First-principles data

| formula | symmetry | case | experiment | functional | remark | result |
|---|---|---|---|---|---|---|
| indium aluminum oxide (InAlO₃) | Pm3̄m | - | - | SevenNet-l3i5 (machine-learned potential) | - | bulk modulus B 192 GPa |
| CsCl-type PdCu | - | - | volume = 13.34 Å³/atom (diffraction) | LDA | - | cell volume per atom 13 Å³/atom |
| intermetallic TiNb₂Al₉ | Fmmm | - | - | r2SCAN+SOC | - | cell volume per atom 16 Å³/atom |
| GaAsO₄ | F4̄3m | - | - | r2SCAN+D3(BJ) | - | average electron effective mass 0.35 m_0 |
| intermetallic MnPt₈ | I4/mmm | strained +4.5% in shear between [100] and [001] | - | HSE06 | doubtful | strain energy Es 11.85 meV atom⁻¹; shear component of the stress tensor 5.546 GPa |
| cubic Ni₄N | - | +2.4% biaxial strain in (001), no Poisson relaxation | - | CHGNet 0.3.0 (machine-learned potential) | - | strain energy Es 15.82 meV atom⁻¹; average in-plane stress (σxx + σyy)/2 (tensile > 0) 9.685 GPa |
| intermetallic HfW | P2₁/m | cell parameters taken from TiW | - | HSE06 | - | computed electronic band gap 0.0 eV |
| intermetallic PrPt₅ | P6/mmm | - | - | WC | - | average DOS within approximately ±0.2 eV of the Fermi level 3.050 states/eV per atom; degree of spin polarisation around EF 79.49 %; maximum site-projected spin moment 1.925 Bohr magnetons |
| zinc gallium aluminum selenide (Zn₃GaAlSe₆) | R3m | - | - | HISS | - | computed electronic band gap 0.4 eV |
| scandium rhodium selenide (ScRhSe) | F4̄3m | - | - | MACE-MPA-0 (machine-learned potential) | - | G_Hill 32.54 GPa; Young's modulus E in the Hill approximation 89.52 GPa; elastic stiffness c11 152.4 GPa; elastic stiffness c12 103.6 GPa; elastic stiffness c44 39.45 GPa; ν (Hill average) 0.376 |
| Hf6W3PdAu2 | Cmmm | - | - | WC | doubtful: it includes the strain energy of another functional's geometry | formation enthalpy -0.3 eV/atom |
| ordered Hf₀.₅Zr₀.₅Ag₅ | I4/mmm | - | - | HSE06 | - | computed electronic band gap 0.0 eV |